Q: What does SCAN give for tetragonal HfRh4Zn2Ga [P4/mmm]?
A: The DOS near EF (about ±0.2 eV) is 0.186 states/eV per atom.

Task: estimate the DFT (PBEsol) result for MgCdHg2Te4 [P3m1].
Answer: bulk modulus K 40 GPa

Q: What does DFT (PBEsol) give for tetragonal LaCoGe3 [I4mm]?
A: The mean atomic volume is 18.1 Å3/atom.
In experiments on LaCoGe3 (I4mm), the volume is 18.67 Å³/atom (diffraction).

Q: What does DFT (PBEsol) give for monoclinic tungsten diphosphide (WP2) [C2/m]?
A: The DOS near EF (about ±0.2 eV) is 0.275 states/eV per atom.

Task: estimate the PET-OMAD-S (machine-learned potential) result for trigonal ZrSi2O6 [P-31m] (remark: without LO-TO splitting).
Answer: highest-frequency Γ mode without LO–TO splitting 808 1/cm

Task: estimate the PET-MAD-S 1.6 (machine-learned potential) result for tetragonal Hf2WB2 [P4/mbm].
Answer: bulk modulus K 195 GPa

Q: What does PET-OMat-S (machine-learned potential) give for orthorhombic Ni5Ag3 [Cmmm] (on the lattice of Pd5Ag3)?
A: The softest optical mode frequency at q = 0 (negative if unstable) is -35.39 1/cm.

Q: What does r²SCAN+rVV10 give for hexagonal TiWSe2Te2 [P-6m2]?
A: The mean atomic volume is 23.8 Å3/atom.

Task: estimate the r2SCAN meta-GGA result for trigonal In2GaNSb2 [P3m1].
Answer: crystallographic density Dx 5.942 g/cc, ⟨dNN⟩ 2.454 angstrom, lattice constant a 4.161 angstrom, lattice constant c 20.76 angstrom and average nearest-neighbor distance at the 4-coordinate N site 2.372 angstrom

Q: What does DFT (PBEsol) give for orthorhombic cadmium orthosilicate (Cd2SiO4) [Pbam]?
A: The mean atomic volume is 10.8 Å3/atom.

Q: What does PBEsol+DMFT give for tetragonal Mn3Co4Si [I4/mmm]?
A: The maximum long-time d-shell magnetic moment in the paramagnetic phase is 3.346 Bohr magnetons and the maximum instantaneous local moment of a d shell is 3.548 Bohr magnetons.

Task: estimate the DFT (PBEsol) result for orthorhombic Ta3W2Ru [Cmm2].
Answer: bulk modulus K 262 GPa